Computed values

Li2HOI (Pnma) / PBE / lowest optical phonon frequency at Γ (imaginary shown as negative): 30.37 cm^-1 / mean electronic dielectric constant ε_∞: 2.765 / n_avg (long-wavelength limit, mean over directions): 1.663
tetragonal GaMnGe (P4/nmm) / LDA / magnetization M: 0.75 μB/atom [measured: net moment = 0.553 μB/atom (at 4.2 K, from the saturation magnetisation)]
tetragonal PbGeO₂ (P4mm) / rev-vdW-DF2 / ρ_calc: 7.841 g/cm^3 / mean distance to the closest neighbouring atom: 2.150 Å / lattice parameter a: 3.782 Å / lattice constant c: 4.616 Å / average of the 4 shortest interatomic distances from the Pb site: 2.348 Å
tetragonal AlIrRuTi (P4mm) / PBEsol / bulk modulus B: 239 GPa
hexagonal AlB₃N₄ (P-6m2), at 4 gigapascals / GW (G0W0 from PBEsol) / calculated electronic band gap: 3.74 eV
orthorhombic P₂Te₃ (Pnma), -1% (100) biaxial strain / PBE+D3(BJ) / V/N: 25.2 Å3/atom
SnSi5C6 (Cm), -3.6% biaxial strain in the (001) plane / PBEsol / m_h* (harmonic average over directions): 0.748 mₑ / ΔE vs. the undeformed cell: 44.29 meV/atom / average in-plane stress (tensile positive): -18.28 GPa
Bi₂Te₂Se, 2D sheet / PBEsol / electron effective mass m*: 0.09 mₑ